Computed values

According to DFT (PBEsol), monoclinic C4H10F4GeS2 (space group P2_1/c, No. 14) (remark: doubtful) has a CBM effective mass of 3.58 m_e. At the HSE06 hybrid DFT level, PbSnMgTe3 (space group Imm2) (+2% biaxial strain in the (100) plane) shows a distance from tin to the furthest atom in its first coordination sphere of 3.329 angstrom and a strain component in the direction normal to (100) of -1.253 %. According to MS2, monoclinic W4S3Se5 (space group Pm, No. 6) (biaxially strained by +1.6% in the (001) plane, cell otherwise fixed) has a reciprocal of the direction-averaged inverse hole effective mass of 0.739 m_e. At the r2SCAN meta-GGA level, γ-MoC (space group P-6m2) shows an a-axis length of 2.911 angstrom, a c lattice constant of 2.818 angstrom, a volumetric mass density of 8.671 g/cm3, an average distance from each atom to its closest neighbor of 2.193 angstrom, a distance from molybdenum to the closest atom in its first coordination shell of 2.193 angstrom and a distance from molybdenum to the furthest atom in its first coordination sphere of 2.193 angstrom. When it is measured, a = 2.901 Å (γ, hexagonal) and the density is 8.65 g/cm³ (γ, hexagonal). At the r2SCAN meta-GGA level, Ca2NbBiO6 (space group R3) shows a reciprocal of the direction-averaged inverse hole effective mass of 1.254 m_e and a median optical transition energy of 6.802 eV. According to r2SCAN meta-GGA, CoNiAs (space group P-62m) has a mean atomic volume of 11.9 Å³ per atom. According to PET-OMat-S (machine-learned potential), Nb4Mo2Si3Ge (space group Imma) has an incompressibility of 195 GPa. At the r2SCAN meta-GGA level, monoclinic NiPdTi2Si4 (space group Pm, No. 6) shows a reflectance R at λ = 589 nm of 52.19 %, a n(589 nm) of 3.552, a k (589 nm) of 2.999, a n(193 nm) of 1.656 and a k (193 nm) of 2.640. At the DFT (PBEsol) level, orthorhombic Pb2Ba3Ge2 (space group Immm, No. 71) shows a formation energy from the elements of -0.51 eV atom⁻¹. At the PBEsol+SOC level, tetragonal Pt5Lu2Si2 (space group P4/mmm, No. 123) shows a density of states N(E) averaged over approximately E_F ± 0.2 eV of 0.340 states/eV per atom. According to HSEsol, Re2AlGaSi2 (space group Pmma) has a calculated VBM–CBM gap of 0.97 eV. According to SCC-DFTB+LJ (tight binding), triclinic C22H12S4 (space group P-1, No. 2) (under 4 GPa pressure) has a CBM effective mass of 2.85 m_e. According to HSE06 hybrid DFT, orthorhombic HgCdMgS3 (space group C222_1, No. 20) has a calculated VBM–CBM gap of 2.12 eV. At the DFT-LDA level, monoclinic C4S6 (space group P2_1/c, No. 14) (remark: doubtful: it includes the strain energy of another functional's geometry) shows a formation energy from the elements of 0.28 eV atom⁻¹. According to LAK, rhombohedral Zr7HfC4As (space group R3m, No. 160) has a density of states N(E) averaged over approximately E_F ± 0.4 eV of 0.347 states/eV per atom. According to HSE06+D3, trigonal MoW2Se4Te2 (space group P3m1, No. 156) (biaxially strained by +1.5% in the (0001) plane) has an a-axis length of 3.384 angstrom, a c lattice constant of 20.77 angstrom, a volumetric mass density of 8.343 g/cm3, an average distance from each atom to its closest neighbor of 2.586 angstrom, a distance from molybdenum to the closest atom in its first coordination shell of 2.679 angstrom and a distance from molybdenum to the furthest atom in its first coordination sphere of 2.679 angstrom. At the optB88-vdW level, HfRuGe (space group Pnma) (+1% biaxial strain in the (100) plane, other dimensions held) shows a density of states N(E) averaged over approximately E_F ± 0.4 eV of 0.433 states/eV per atom. According to r2SCAN0, monoclinic Cu4CdCaO6 (space group P2_1/m, No. 11) (remark: doubtful: the k-points may have missed a band edge, or a crossing of bands) has a calculated VBM–CBM gap of 0.33 eV. According to r2SCAN meta-GGA, cubic Sn2La2O7 (space group Fd-3m, No. 227) (+3% uniaxial strain parallel to [110]) has a mean atomic volume of 14.2 Å³ per atom. At the r2SCAN meta-GGA level, calcium titanate-type Al2MgO4 (biaxially strained by +3.6% in the (001) plane) shows a mean atomic volume of 9.0 Å³ per atom. In the lab, unstrained Al2MgO4 (Fd-3m) shows a volume of 9.42 Å³/atom (diffraction). At the optB86b-vdW level, Ta4RhSn (space group I422) shows a mean atomic volume of 18.1 Å³ per atom. At the r2SCAN+D4+SOC level, C5H6IN3O2 (space group P212121) shows a CBM effective mass of 5.46 m_e. At the LAK level, trigonal Cu2Pt (space group P-3m1, No. 164) shows a density of states N(E) averaged over approximately E_F ± 0.2 eV of 0.352 states/eV per atom and an average band velocity magnitude at E_F of 8.498 10⁵ m/s. At the MACE-MPA-0 (machine-learned potential) level, CuSbS2 (space group R3m) (remark: without LO-TO splitting) shows a highest-frequency Γ mode without LO–TO splitting of 325 cm^-1. In experiments on CuSbS2 (chalcostibite, Pnma), the highest zone-centre phonon is 335 cm⁻¹ (film, Raman). At the vdW-DF2 level, Sr3CaO12 (space group C2) (+1.8% shear strain between [010] and [001]) shows a calculated VBM–CBM gap of 2.38 eV. According to DFT (PBEsol), tetragonal Au2Ni5FeN2 (space group I4/mmm, No. 139) has a mean atomic volume of 10.9 Å³ per atom. At the HSE06+BSE level, tetragonal SeO2 (space group P4_2/mbc, No. 135) (under 4.5 GPa pressure) shows an E_b (lowest direct exciton) of 0.641 eV, a spectral position of the lowest-energy bright exciton of 4.493 eV, a threshold energy for strong absorption (10 per micrometer) of 4.321 eV, a reflectance R at λ = 589 nm of 15.39 % and a n(589 nm) of 2.291. When SeO2 (P42/mbc) at ambient pressure is measured, the refractive index is 1.76 (at 589 nm). At the rev-vdW-DF2 level, monoclinic YLiBr4 (space group P2/m, No. 10) (+1% uniaxial strain parallel to [010]) shows an E(ε) − E(0) of 0.351 meV per atom and a uniaxial stress (tension positive) of 0.399 GPa. According to WC, tetragonal SnPb4SeTe4 (space group I4/mmm, No. 139) has a mean atomic volume of 32.5 Å³ per atom. According to CHGNet 0.3.0 (machine-learned potential), tetragonal VZnAgO4 (space group I-4, No. 82) has a lowest ω_opt(Γ) (< 0 if imaginary) of 43.62 cm^-1. At the DFT (PBEsol) level, tetragonal InPt2Ti2Sb (space group I-42d, No. 122) shows a formation energy from the elements of -0.77 eV atom⁻¹. At the r2SCAN meta-GGA level, monoclinic Bi4SrBaO12 (space group C2/m, No. 12) (biaxially strained by -1.6% in the (001) plane) shows an a-axis length of 12.26 angstrom, a b of 9.558 angstrom, a c lattice constant of 5.670 angstrom, a volumetric mass density of 6.968 g/cm3, an average distance from each atom to its closest neighbor of 2.162 angstrom and a distance from bismuth to the closest atom in its first coordination shell of 2.095 angstrom.